According to PBEsol ΔSCF, scaled to measurement, Cs2NaGdHF5 in Amm2 (site: Gd1) has an estimated lowest 4f→5d absorption energy of Ce³⁺ of 2.78 eV.
At the PBEsol ΔSCF, scaled to measurement level, LaBO3 in C2/c shows an estimated lowest 4f→5d absorption energy of Ce³⁺ of 3.59 eV.
At the r²SCAN+U ΔSCF, scaled to measurement level, Ca3Al2Hf2SiO12 in I41/acd shows an estimated lowest 4f→5d absorption energy of Ce³⁺ of 2.97 eV.
At the r²SCAN+U ΔSCF, scaled to measurement level, K2Ba3Mg2H12 in R-3m shows an estimated lowest 4f→5d absorption energy of Ce³⁺ of 2.11 eV.
At the PBEsol ΔSCF, scaled to measurement level, M-type GdTaO4 shows an estimated lowest 4f→5d absorption energy of Ce³⁺ of 3.15 eV.
At the r²SCAN+U ΔSCF, scaled to measurement level, La6Sc4Al5BO24 in I-4c2 shows an estimated lowest 4f→5d absorption energy of Ce³⁺ of 1.98 eV.
At the r²SCAN+U ΔSCF, scaled to measurement level, Ba2Sr2Ca2H7Cl4F in Pccm shows an estimated lowest 4f→5d absorption energy of Ce³⁺ of 1.88 eV.
According to PBEsol ΔSCF, scaled to measurement, paraelectric BaAl2O4 (remark: in a strongly distorted host) has an estimated lowest 4f→5d absorption energy of Ce³⁺ of 3.99 eV.
According to r²SCAN+U ΔSCF, scaled to measurement, BaSrCaH4Br2 in P4/nmm has an estimated lowest 4f→5d absorption energy of Ce³⁺ of 1.80 eV.
According to PBEsol ΔSCF, scaled to measurement, SrCa2Al2N4 in Pnna has an estimated lowest 4f→5d absorption energy of Ce³⁺ of 2.59 eV.
According to r²SCAN+U ΔSCF, scaled to measurement, La2Gd2Si2O7S3 in I41/amd has an estimated lowest 4f→5d absorption energy of Ce³⁺ of 3.37 eV.
At the r²SCAN+U ΔSCF, scaled to measurement level, SrAlSiN3 in Cc shows an estimated lowest 4f→5d absorption energy of Ce³⁺ of 2.86 eV.
According to r²SCAN+U ΔSCF, scaled to measurement, Sr4Al6O13 in I-43m has an estimated lowest 4f→5d absorption energy of Ce³⁺ of 3.76 eV.
At the r²SCAN+U ΔSCF, scaled to measurement level, NaBa4Y3H6O6 in P21/c shows an estimated lowest 4f→5d absorption energy of Ce³⁺ of 1.49 eV.
At the PBEsol ΔSCF, scaled to measurement level, Ca2YB2N4Cl in P-3m1 shows an estimated lowest 4f→5d absorption energy of Ce³⁺ of 2.70 eV.
According to r²SCAN+U ΔSCF, scaled to measurement, Li3Ca2PN4 in C2/m has an estimated lowest 4f→5d absorption energy of Ce³⁺ of 1.46 eV.